DFT results

Formula; Space group; System; Theory; Bulk modulus K [GPa]; lab value
rocksalt hafnium nitride; -; -; GGA-PBEsol; 294; bulk modulus = 306 GPa (rock salt, from single-crystal elastic constants)
Cu2PdH2; I4/mmm; -; PET-MAD-S 1.6 (machine-learned potential); 137; -
cadmium telluride; -; biaxial ε∥ = +1.2%, (001) plane; GGA-PBEsol; 40; unstrained CdTe (cubic, F-43m): bulk modulus = 42.4 GPa (298 K)
Mg2Ag2SbAs; P-4m2; -; GGA-PBEsol; 71; -
NaCl-type sodium bromide; -; -; GGA-PBEsol; 21; bulk modulus = 19.9 GPa (NaCl structure, 298 K, adiabatic)
B4P3N; Cm; -; GFN1-xTB (tight binding); 187; -
GaBP2; P3m1; biaxial ε∥ = -2%, (0001) plane; GGA-PBEsol; 125; -
rocksalt barium oxide; Fm-3m; pressure: 1.5 GPa; PET-OMAD-S (machine-learned potential); 78; BaO (Fm-3m) at ambient pressure: bulk modulus = 70.7 GPa (298 K, adiabatic)
LaPb3; Pm-3m; -; GGA-PBEsol; 55; -
IrCu; P4/mmm; -; GGA-PBE; 228; -
ordered AlP0.5Sb0.5; P-4m2; -; GGA-PBEsol; 67; -
CdSe; P63/mmc; -; PET-OMAD-S (machine-learned potential); 69; CdSe (wurtzite, P63mc): bulk modulus = 53 GPa
HfNbC2; P-3m1; -; MACE-MPA-0 (machine-learned potential); 241; -
B2 MgAg; -; pressure: 2.5 GPa; GGA-PBEsol; 84; MgAg (beta', Pm-3m) at ambient pressure: bulk modulus = 64.8 GPa (single crystal, 350 K, from single-crystal elastic constants)
Hf2ZrC2N; I4mm; -; PET-OMAD-S (machine-learned potential); 234; -
rock-salt LiCl; Fm-3m; at 2.5 GPa; GGA-PBEsol; 46; LiCl (rock salt, Fm-3m) at ambient pressure: bulk modulus = 31.68 GPa (295 K, adiabatic, ultrasonic pulse)
4H-silver; P6_3/mmc; -; GGA-PBEsol; 121; Ag (fcc, Fm-3m): bulk modulus = 100 GPa (commercial purity)
Nb2VCN2; I4mm; -; PET-OMAD-S (machine-learned potential); 285; -
TaTi2C2N; P-3m1; -; GGA-PBEsol; 300; -
wurtzite magnesium telluride; P6_3mc; -; GGA-PBEsol; 36; -
Ca4SO3; Pm-3m; -; GGA-PBEsol; 90; -
LaLiSi; P6_3/mmc; -; GGA-PBEsol; 58; -
AlB2-type yttrium diboride; P6/mmm; -; PET-OMAD-S (machine-learned potential); 154; -
ordered Zr0.25Hf0.75N; Pm-3m; -; PET-OMAD-S (machine-learned potential); 263; -
L12 PdCu3; Pm-3m; -; PET-OMAD-S (machine-learned potential); 165; -
ordered AlP0.75As0.25; P-4m2; -; GGA-PBEsol; 83; -
In3P2As; I-4m2; -; PET-OMAD-S (machine-learned potential); 61; -
indium(III) sulfide; Cc; -; PET-OMAD-S (machine-learned potential); 21; In2S3 (I41/amd): bulk modulus = 57 GPa (powder, 300 K, synchrotron X-ray diffraction in a diamond anvil cell)
rocksalt zirconium carbide; -; -; PET-MAD-S 1.6 (machine-learned potential); 210; bulk modulus = 206 GPa (298 K)
alpha-alane; -; biaxial ε∥ = -0.75%, (0001) plane; GGA-PBEsol; 40; unstrained AlH3 (R-3c): bulk modulus = 47.9 GPa (298 K, DAC XRD compression)
MgO; Fm-3m; +4.5% shear strain between [110] and [001]; GGA-PBEsol; 158; unstrained MgO (Fm-3m): bulk modulus = 167 GPa (300 K)
InAuPdSn; P3m1; -; SevenNet-0 (machine-learned potential); 79; -